[TM] monoclinic Li₂CrInO₄ (C2/m): largest local magnetic moment (spin contribution) = 2.745 μ_B
[B3LYP] orthorhombic Ca₂SnSe₃ (Immm): calculated band-gap energy = 2.25 eV
[r²SCAN] tetragonal TaZnAl (P4/nmm): formation energy = -0.10 eV atom⁻¹
[LDA] orthorhombic MoAl (Cmcm): near-Fermi-level density of states (DOS, window half-width ≈ 0.2 eV) = 0.730 states/eV per atom, average electron speed at the Fermi level = 3.573 10⁵ m/s
[PBEsol] ilmenite-type ZnSiO₃ (R3̄), uniaxial strain ε = -0.75% along [11̄00]: strain energy = 0.527 meV/atom, tension-positive uniaxial stress = -2.472 GPa
[LDA] wurtzite GaP, under biaxial strain of -1.5% in the (101̄0) plane: calculated band-gap energy = 1.10 eV; vs experimental value: GaP (wurtzite, P63mc): band gap 2.13 eV (nanostructure, 4 K)
[optB88-vdW] TiPt (Cmcm): near-Fermi-level density of states (DOS, window half-width ≈ 0.2 eV) = 0.900 states/eV per atom, average electron speed at the Fermi level = 2.657 10⁵ m/s
[GW (G0W0 from r2SCAN)] BaHfAs2O8 (C2/m): calculated band-gap energy = 7.00 eV
[Stillinger-Weber (force field)] orthorhombic ordered CdSe₀.₂₅Te₀.₇₅ (Amm2): cell volume per atom = 32.3 Å3/atom
[PBEsol] monoclinic ordered In₀.₅Ga₀.₅Se (C2/c) (remark: doubtful: this method may have relaxed the cell to another structure than the given one): cell volume per atom = 24.6 Å3/atom
[optPBE-vdW] CrB-type YSi, ε = -4.5% along [010], all other strain components zero: near-Fermi-level density of states (DOS, window half-width ≈ 0.2 eV) = 0.523 states/eV per atom, average electron speed at the Fermi level = 4.357 10⁵ m/s, strain energy = 31.31 meV/atom, tension-positive uniaxial stress = -10.68 GPa
[r²SCAN] PtCu3 (R-3m): D_calc = 12.61 g/cm³, average distance from each atom to its closest neighbor = 2.541 angstrom, unit-cell parameter a = 2.657 angstrom, lattice parameter c = 24.93 angstrom, average Cu-site bond length (12 nearest neighbors) = 2.607 angstrom
[LDA] rhombohedral CsNbO₃ (R3m): formation energy = -2.75 eV atom⁻¹
[HSE06] trigonal BaSr₂HfSn₂O₉ (P3m1): cell volume per atom = 13.8 Å3/atom
[HSE06] tetragonal Ba₂BeN₂ (I4/mmm), ε = +1.5% along [100], all other strain components zero: calculated min. direct gap = 1.644 eV
[HSE06] monoclinic K₂YBiS₄ (P2/m): calculated min. direct gap = 2.959 eV